DFT results

crystal & space group & case & functional & volume [Å³/atom] & experiment \\
\hline
Nb3VB4 & Pm & - & DFT (PBE) & 10.9 & - \\
trigonal ScGe$_2$SbTe$_5$ & P3m1 & - & rVV10 & 30.5 & - \\
orthorhombic FeCoPtNi intermetallic & Pmm2 & +0.8% [010] uniaxial strain & EAM (force field) & 11.7 & - \\
rhombohedral BiMn$_2$AsO$_6$ & R3 & - & CHGNet 0.3.0 (machine-learned potential) & 13.4 & - \\
hexagonal La$_2$O$_3$ & - & - & r2SCAN meta-GGA & 16.4 & La2O3 (Ia-3): volume 18.62 Å³/atom (diffraction) \\
Ti3NbC4 & P-43m & - & GFN1-xTB (tight binding) & 12.0 & - \\
rhombohedral lead zirconium tin oxide (Pb$_2$ZrSnO$_6$) & R3m & -0.8% (0001) biaxial strain & DFT-LDA & 13.7 & - \\
cubic Sn$_3$SiGe$_4$ & P$\bar{4}$3m & -1.2% (001) biaxial strain & MACE-MPA-0 (machine-learned potential) & 26.6 & - \\